DFT results

| formula | symmetry | system | expt. | theory | remark | result |
|---|---|---|---|---|---|---|
| NbMoS₃Se | - | 2D sheet, biaxially strained in plane by +0.5% | - | LDA | - | DOS within ~0.2 eV of E_F 0.561 states/eV per atom |
| VMoN₂ | R3̄m | - | - | MACE-MPA-0 (machine-learned potential) | - | volume per atom 9 A^3/atom |
| HgZn3S4 | P3m1 | - | - | GW (G0W0@PBEsol) | - | theoretical minimum vertical band gap 1.397 eV |
| perovskite SrBiO₃ | - | biaxially strained by +4.5% in the (001) plane | unstrained SrBiO3 (P21/c): volume 15.38 Å³/atom (diffraction) | PET-OMAD-S (machine-learned potential) | - | volume per atom 16 A^3/atom |
| CdGa2S4 | Fd-3m | +2.4% uniaxial strain along [001], other dimensions held | unstrained CdGa2S4 (thiogallate, I-4): smallest direct gap 3.25 eV (300 K, forbidden transition, optical) | HSE06@PBE | - | theoretical minimum vertical band gap 2.329 eV |
| PCl₅ | P2₁/c | - | PCl5 (P4/n): density 2.114 g/cm³ (single crystal, 298 K) | PBE+D3(BJ) | - | volumetric mass density 1.984 g/cm3; nearest-neighbor distance averaged over all atoms 2.077 angstrom; ⟨d⟩ from the P site to its 5 NNs 2.084 angstrom |
| HfAg₅Sn₂ | Pmm2 | - | - | r2SCAN | - | volumetric mass density 10.19 g/cm3; nearest-neighbor distance averaged over all atoms 2.914 angstrom; unit cell dimension a 4.707 angstrom; length of lattice vector b 5.891 angstrom; c-axis lattice parameter 5.612 angstrom; ⟨d⟩ from the Hf site to its 12 NNs 3.048 angstrom |
| WMo₅N₆ | C2/m | - | - | optB88-vdW | doubtful: it includes the strain energy of another functional's geometry | E_form -0.6 eV/atom |
| Ba₂TiVS₆ | P3̄m1 | under uniaxial strain of -0.75% in the [112̄0] direction | - | PBEsol | - | average transverse strain 0.184 % |
| MnBC | P6̄m2 | - | - | PET-OMat-S (machine-learned potential) | - | volume per atom 8 A^3/atom |
| Pt₃PdSi₄ | Pm | biaxially strained by +1% in the (010) plane | - | PBEsol | - | maximum distance from Pd to its first-shell neighbors 2.897 angstrom; out-of-plane strain normal to (010) -1.210 % |
| Ge₅Si | Imm2 | under uniaxial strain of -3% in the [100] direction | - | PBEsol | without LO-TO splitting | top zone-centre optical mode 394 cm-1 |